Computed values

[MACE-MPA-0 (machine-learned potential)] tetragonal silver cobaltite (space group P4/mmm, tetragonal) (remark: not the ground state; doubtful: it relaxed to a cell whose proportions differ from the given one's by over 8%): Debye temperature (elastic) = 352.0 K
[r²SCAN] Cd5MgS3Se3 (space group P3m1): Debye temperature (elastic) = 208.6 K
[GGA-PBEsol] tetragonal ZrTiPd2Sn2 (space group P-4m2, tetragonal): Debye temperature (elastic) = 324.6 K
[GGA-PBE] ferrite (elemental iron): Debye temperature (elastic) = 471.9 K [lab value: Debye temperature = 453 K (calorimetric, fitted to heat capacity curve)]
[r²SCAN] rhombohedral InGaS3 (space group R32, rhombohedral): Debye temperature (elastic) = 312.0 K
[GGA-PBE] wurtzite cadmium(II) selenide (space group P63mc, hexagonal): Debye temperature (elastic) = 179.1 K [lab value: Debye temperature = 181 K]
[GGA-PBEsol] MgZn2O3 (space group P3m1): Debye temperature (elastic) = 437.9 K
[r²SCAN] monoclinic Sc3AlN4 (space group C2/m, monoclinic): Debye temperature (elastic) = 916.8 K
[GGA-PBE] orthorhombic Ga2AlAsSb2 (space group Imm2, orthorhombic): Debye temperature (elastic) = 278.5 K
[GGA-PBE] B2 rhodium aluminide (space group Pm-3m, cubic): Debye temperature (elastic) = 472.7 K
[GGA-PBE] hexagonal argentous oxide (space group P-3m1, trigonal): Debye temperature (elastic) = 218.3 K [lab value: Ag2O (Pn-3m): Debye temperature = 90 K]
[SevenNet-0 (machine-learned potential)] monoclinic Sn7Si5 (space group Cm, monoclinic): Debye temperature (elastic) = 185.4 K
[PET-MAD-S 1.6+D3(BJ) (machine-learned potential)] monoclinic Ga4P3As (space group Pm, monoclinic): Debye temperature (elastic) = 393.4 K
[optB88-vdW] rhombohedral lithium aluminum disulfide (space group R-3m, rhombohedral): Debye temperature (elastic) = 569.8 K
[GGA-PBE] orthorhombic HfZr3O8 (space group C222, orthorhombic): Debye temperature (elastic) = 378.8 K
[PBE+D4] tetragonal Ga2PAs (space group P-4m2, tetragonal): Debye temperature (elastic) = 377.0 K
[GGA-PBEsol] InNO3 (space group R3m): Debye temperature (elastic) = 151.5 K, directional harmonic mean hole mass ⟨1/mh*⟩⁻¹ = 1.513 m_e
[MS2] trigonal CsLi3S2 (space group P-3m1, trigonal): Debye temperature (elastic) = 153.3 K
[GGA-PBEsol] MoSn2 (space group I4/mmm): Debye temperature (elastic) = 390.2 K
[GGA-PBEsol] monoclinic Mg4TiSnO8 (space group P2/m, monoclinic): Debye temperature (elastic) = 683.2 K
[GGA-PBEsol] AlB2-type tungsten diboride: Debye temperature (elastic) = 573.0 K
[GGA-PBEsol] ZnTe (space group P6422): Debye temperature (elastic) = 242.9 K [lab value: ZnTe (zincblende, F-43m): Debye temperature = 223 K (from elastic constants, low-temperature limit)]
[GGA-PBEsol] tetragonal Pb2AlTaO6 (space group P4/mmm, tetragonal): Debye temperature (elastic) = 481.7 K
[GGA-PBEsol] BaNa2S2 (space group P-3m1): Debye temperature (elastic) = 290.1 K
[LDA] tetragonal ScSiGeNbO8 (space group I-4m2, tetragonal): Debye temperature (elastic) = 687.6 K
[GGA-PBE] trigonal Rb3Cl2Br (space group P-3m1, trigonal): Debye temperature (elastic) = 152.2 K
[SevenNet-l3i5+D3(BJ) (machine-learned potential)] m-hafnium dioxide: Debye temperature (elastic) = 450.0 K [lab value: Debye temperature = 484 K (polycrystal, from elastic constants, from sonic-resonance elastic moduli)]
[PET-OMat-S (machine-learned potential)] MgGeN2 (space group R-3m): Debye temperature (elastic) = 788.6 K
[PET-OMAD-S (machine-learned potential)] monoclinic In4PAs2Sb (space group Cm, monoclinic): Debye temperature (elastic) = 224.8 K
[GGA-PBEsol] orthorhombic ThMoB4 (space group Cmmm, orthorhombic): Debye temperature (elastic) = 678.3 K
[PBE+D3(BJ)] orthorhombic In2GaSb2As (space group Imm2, orthorhombic) (remark: doubtful): Debye temperature (elastic) = 221.9 K
[LDA] 4H diamond (carbon) (space group P63/mmc, hexagonal): Debye temperature (elastic) = 2274 K [lab value: C (diamond): Debye temperature = 2230 K (low temperature limit)]